Computed values

compound; symmetry; system; observed; functional; remark; result
cubic TaAu3S4; P-43m, #215; -; -; DFT-r2SCAN; -; "density ρ 7.159 g/cc; average nearest-neighbour interatomic distance 2.411 angstrom; unit cell dimension a 5.932 angstrom; mean S-site bond distance (CN = 4) 2.468 angstrom"
orthorhombic ordered MgSe0.25Te0.75; Cmmm, #65; -; -; DFT (LDA); -; formation energy -0.93 eV per atom
Ba3Ca4O7; Immm; -; -; r2SCAN+D4; -; volume 17.1 Å3/atom
tetragonal Rb2PoI6; I4/m, #87; -; -; DFT-PBEsol; -; volume 43.1 Å3/atom
trigonal Al9RhMo2; P312, #149; -; -; PET-MAD-S 1.6 (machine-learned potential); without LO-TO splitting; maximum zone-center phonon frequency (no LO-TO splitting) 374 1/cm
monoclinic SrAsPN4; Cc, #9; -; -; DFT-PBEsol; -; low-frequency dielectric constant 11.4
Mg2Nb2O7; C2/m; -; -; SevenNet-0 (machine-learned potential); -; frequency of the lowest Γ-point optical mode (negative values denote imaginary frequencies) -26.75 1/cm
rhombohedral Sn2LaNaO6; R3, #146; -; -; DFT-r2SCAN; doubtful; volume 12.8 Å3/atom
Si3Ge; C2/m; -; -; DFT-HSE06; -; formation energy 0.02 eV per atom
hexagonal GaPt2Zr; P6_3/mmc, #194; -; -; PET-MAD-S 1.6 (machine-learned potential); -; "shear modulus (VRH average) 66.73 GPa; E_VRH 177.4 GPa; elastic constant C11 276.9 GPa; elastic constant C12 150.2 GPa; elastic constant C13 108.6 GPa; elastic constant C33 272.5 GPa"
cubic ordered Hf0.5Ti0.5Zn; Fm-3m, #225; -; -; DFT-HSE06; -; volume 16.7 Å3/atom
TaPt2; Immm; +2.4% shear strain between [100] and [010]; -; DFT (LDA); -; calculated bandgap 0.00 eV
cubic W3FeV4; Im-3m, #229; -; -; DFT-r2SCAN; without LO-TO splitting; maximum zone-center phonon frequency (no LO-TO splitting) 326 1/cm
hexagonal MoP; -; -; -; MS0; -; "average DOS within approximately ±0.2 eV of the Fermi level 0.367 states/eV per atom; avg. Fermi velocity v_F 6.497 10⁵ m/s; unscreened plasma energy averaged over polarisation directions 5.534 eV; Drude ħω_p (ab-plane component) 5.214 eV; free-carrier plasma energy in the c direction 6.125 eV; orientationally averaged ρλ figure of merit 11.46 10⁻¹⁶ Ω m²"
tetragonal Gd2AsN; P4/mmm, #123; -; -; DFT-PBEsol; without LO-TO splitting; maximum zone-center phonon frequency (no LO-TO splitting) 243 1/cm
monoclinic Sn2SrCs2Se2S2; C2/m, #12; -; -; optB88-vdW; -; bulk modulus K 21 GPa
ScInZn2Rh2O8; C2/m; -; -; DFT-HSE06; -; calculated bandgap 2.60 eV
rhombohedral Sc2NiO; R3m, #160; -; -; DFT-PBEsol; -; "elastic constant C44 52.56 GPa; Poisson's ratio (Voigt–Reuss–Hill average) 0.337; v_L (polycrystal) 6.207 km/s; S-wave velocity of the polycrystalline material 3.080 km/s; Debye temperature from elastic wave velocities 432.0 K"
rhombohedral TaKO3; R-3, #148; -; TaKO3 (Pm-3m): volume = 12.69 Å³/atom (298 K, diffraction); DFT-PBEsol; -; volume 15.1 Å3/atom
orthorhombic ordered RbAuSe0.5Te0.25S0.25; Imm2, #44; -; -; DFT (LDA); -; electron effective mass 0.36 m_e
monoclinic Zr2La2O7; C2/m, #12; -; -; RS-DDH; -; calculated minimum direct band gap 6.547 eV
monoclinic La3As2Se; C2/m, #12; -; -; DFT-HSE06; -; volume 29.0 Å3/atom
hexagonal InNi3; P6_3/mmc, #194; -2.4% uniaxial strain along [1-100], other dimensions held; -; DFT-r2SCAN; without LO-TO splitting; maximum zone-center phonon frequency (no LO-TO splitting) 280 1/cm
rhombohedral SrCO3; R3m, #160; +2% uniaxial strain along [1-100]; -; HSE12s; -; frequency of the lowest Γ-point optical mode (negative values denote imaginary frequencies) 88.94 1/cm
NbNiRhAl3; I4/mmm; -; -; DFT-HSE06; -; calculated bandgap 0.00 eV
PbSnSSe; P2/m; -0.8% biaxial strain in the (010) plane; -; r2SCAN+rVV10+SOC; -; volume 26.1 Å3/atom
Cd3Al3Sb3SO2; Cm; -; -; DFT-PBEsol; without LO-TO splitting; maximum zone-center phonon frequency (no LO-TO splitting) 665 1/cm
tetragonal BiVNbTi; I4/mmm, #139; -0.5% biaxial strain in the (100) plane; -; optB88-vdW; -; average DOS within approximately ±0.2 eV of the Fermi level 0.837 states/eV per atom
tetragonal Pd3Sc2Mg; P4/mmm, #123; +3.6% uniaxial strain along [110]; -; mBEEF; -; volume 17.4 Å3/atom
rhombohedral InS; R-3m, #166; -3% biaxial strain in the (0001) plane, other dimensions held; -; rev-vdW-DF2; -; frequency of the lowest Γ-point optical mode (negative values denote imaginary frequencies) 45.59 1/cm
monoclinic HfRbCsBr4I2; Cm, #8; -; -; rSCAN; -; volume 39.0 Å3/atom
tetragonal AlKS2; I-4m2, #119; -; -; MACE-MPA-0 (machine-learned potential); -; formation energy -1.22 eV per atom